- Gd3Sc3TeO12 in R3: DFT (PBEsol) hole effective mass m_h* harmonically averaged over directions 2.667 m₀, polycrystalline shear modulus in the Voigt-Reuss-Hill approximation 70.52 GPa, aggregate Young's modulus Y (VRH) 183.2 GPa, highest Γ-point phonon frequency of the simulation cell 698.4 cm^-1, maximum spin magnetic moment on a single atom 6.827 μ_B, mixing enthalpy with respect to R-3 Gd6TeO12 and R-3 Sc6TeO12 22.91 meV per atom
- La2SrSnO6 in No. 148: PET-OMAD-S (machine-learned potential) (remark: without LO-TO splitting) highest optical phonon frequency at Γ 568 cm^-1
- Ag5Sn in No. 155: MACE-MPA-0 (machine-learned potential) (remark: without LO-TO splitting) highest optical phonon frequency at Γ 133 cm^-1
- Cu4As in No. 87: DFT (PBEsol) DOS within ~0.2 eV of E_F 0.298 states/eV per atom, polycrystalline shear modulus in the Voigt-Reuss-Hill approximation 38.57 GPa, aggregate Young's modulus Y (VRH) 106.2 GPa, elastic stiffness c11 190.6 GPa, elastic stiffness c12 119.1 GPa, elastic stiffness c13 123.3 GPa
- calcium selenate (CaSeO4) in No. 82: DFT (LDA) atomic volume 25.0 Å³ per atom
- AlB3P2Sb2 in Cmm2: LAK formation energy from the elements 0.18 eV per atom
- YAlGe in No. 11: DFT (r2SCAN) atomic volume 20.3 Å³ per atom; vs measured: YAlGe (Cmcm): volume = 20.31 Å³/atom (diffraction)
- SrPbMo2O8 in No. 82: DFT (PBEsol) B_0 73 GPa
- Ga2Al5As5P2 in No. 160: DFT (r2SCAN) computed VBM–CBM gap 1.71 eV
- ZnMn3Te4 in No. 160: LDA+SOC (remark: not the ground state) net spin moment 1.83 μ_B/atom
- Zn2ScSn in P4/mmm: PET-OMat-S (machine-learned potential) polycrystalline shear modulus in the Voigt-Reuss-Hill approximation 38.28 GPa, aggregate Young's modulus Y (VRH) 96.10 GPa, elastic stiffness c11 118.5 GPa, elastic stiffness c12 60.73 GPa, elastic stiffness c13 28.15 GPa, elastic stiffness c33 120.5 GPa
- Ba2Al7Ge in P-4m2: OFR2 formation energy from the elements -0.31 eV per atom
- WGe5C6 in No. 21, at 12 GPa: GFN1-xTB (tight binding) DOS within ~0.4 eV of E_F 0.358 states/eV per atom
- Sc3NiCu2 in Cmmm, at 8 GPa: hybrid DFT (HSE06) atomic volume 15.6 Å³ per atom
- Zn4S2SeTe in Pm: DFT (LDA) computed VBM–CBM gap 0.87 eV
- WZrO4 in No. 44, on the lattice of WMoO4: WC DOS within ~0.2 eV of E_F 0.263 states/eV per atom